DFT results

| formula | space group | system | functional | remark | theoretical band gap [eV] | experiment |
|---|---|---|---|---|---|---|
| Mn3Pt5Zn2 | P4/m | - | DFT (r2SCAN) | - | 0.00 | - |
| NdNiSb | P63/mmc | - | DFT (PBE) | 4f levels left out | 0.00 | - |
| β-silver orthovanadate | - | - | hybrid DFT (HSE06) | - | 2.02 | - |
| MgSn2F6 | Pa-3 | - | DFT (r2SCAN) | - | 4.60 | - |
| ScLiS$_{2}$ | P2/m, monoclinic | - | hybrid DFT (HSE06) | - | 2.23 | - |
| LiSrIr | Pnma | - | hybrid DFT (HSE06) | - | 0.00 | - |
| GaSiSe | R$\bar{3}$m, rhombohedral | - | hybrid DFT (HSE06) | - | 1.57 | - |
| Pd$_{2}$TeO$_{6}$ | P312, trigonal | - | hybrid DFT (HSE06) | - | 2.38 | - |
| ZrMgS$_{2}$ | P6$_{3}$/mmc, hexagonal | - | hybrid DFT (HSE06) | - | 0.53 | - |
| Sr2(HSO4)2(SO4) | P-1 | - | DD-r2SCANH with spin-orbit coupling | - | 9.71 | - |
| BeF$_{2}$ (beryllium fluoride) | Imm2, orthorhombic | - | DFT (PBE) | - | 8.02 | - |
| Sr$_{2}$MgB$_{2}$O$_{6}$ | C2/m, monoclinic | - | hybrid DFT (HSE06) | - | 6.59 | optical gap = 7.21 eV (single crystal, UV cut-off edge in transmission) |
| K2Pb(SO4)2 | R-3m | - | DFT (PBE) | - | 4.43 | - |
| Hg$_{2}$Na$_{2}$O$_{3}$ | Imm2, orthorhombic | - | hybrid DFT (HSE06) | - | 3.15 | - |
| MgNa$_{2}$C$_{4}$ | P4$_{2}$/nmc, tetragonal | - | DD-r2SCANH | - | 7.18 | - |
| Ga$_{2}$Ru$_{3}$Ge$_{3}$ | P$\bar{4}$n2, tetragonal | - | hybrid DFT (HSE06) | - | 0.91 | - |
| Bi$_{2}$ZnTiO$_{6}$ (bismuth zinc titanate) | Pmm2, orthorhombic | - | HSE06+D3 | - | 2.88 | - |
| V$_{2}$NbFeO$_{8}$ | P2/m, monoclinic | - | r2SCAN+U | - | 0.79 | - |
| Nb$_{4}$H$_{7}$ | P$\bar{4}$3m, cubic | - | DFT (r2SCAN) | - | 0.00 | - |
| GaLi$_{3}$ | R$\bar{3}$m, rhombohedral | - | DFT (PBE) | - | 0.00 | - |
| Bi$_{2}$Ba$_{2}$Te$_{2}$S$_{3}$ | P$\bar{4}$m2, tetragonal | - | hybrid DFT (HSE06) | - | 0.78 | - |
| CaPt2In | Cmc21 | - | DFT (r2SCAN) | - | 0.00 | - |
| MoW$_{2}$S | P4/nmm, tetragonal | - | r2SCAN+rVV10 | - | 0.00 | - |
| MgLiP$_{7}$ | P2$_{1}$3, cubic | - | r2SCANh | - | 2.05 | - |
| AgYTe2 | P3m1 | - | hybrid DFT (HSE06) | - | 1.72 | - |
| Tl2PbF6 | P-3m1 | - | hybrid DFT (HSE06) | - | 3.40 | - |
| tetragonal cesium scandium fluoride CsScF4 | P4/mbm | - | hybrid DFT (HSE06) | - | 8.69 | - |
| SnNaN | P6$_{3}$mc, hexagonal | - | hybrid DFT (HSE06) | - | 1.77 | - |
| ordered Cs$_{0.5}$K$_{0.5}$Au | Fm$\bar{3}$m, cubic | start: r²SCAN | GW (G₀W₀@r2SCAN) | - | 1.50 | - |
| NaHSe (sodium hydrogen selenide) | Cc, monoclinic | - | DFT (r2SCAN) | - | 3.15 | - |
| Al$_{2}$CdTe$_{4}$ | I$\bar{4}$2m, tetragonal | - | r2SCAN+rVV10 | - | 1.82 | - |
| HfThO$_{4}$ | I4$_{1}$/amd, tetragonal | - | hybrid DFT (HSE06) | - | 5.50 | - |